Computed values

| compound | symmetry | system | theory | remark | result | experiment |
|---|---|---|---|---|---|---|
| ZnInAlTe4 | I-4, no. 82 | Tl_In, 1 in 8 | M05 | - | calculated widest gap near the Fermi level 2.457 eV; calculated gap between filled and empty levels 2.457 eV | - |
| (110) CaY5Ru4 surface | P4/mmm, no. 123 | 9.6 Å film | PBEsol | - | work function 3.42 eV | - |
| rhombohedral LaGaO3 | R-3c, no. 167 | vanadium substitutional on Ga, 1 in 8 | HSE06 | doubtful | calculated widest gap near the Fermi level 3.083 eV | undoped LaGaO3 (Pnma): band gap 4.4 eV |
| (110) In2BiO5 surface | C2/c, no. 15 | 10.0 Å film | HSEsol+SOC | doubtful: the cells may differ in a second way, such as a distortion that only some of them made, so their differences needn't come from the stated change | ionization potential 7.41 eV | - |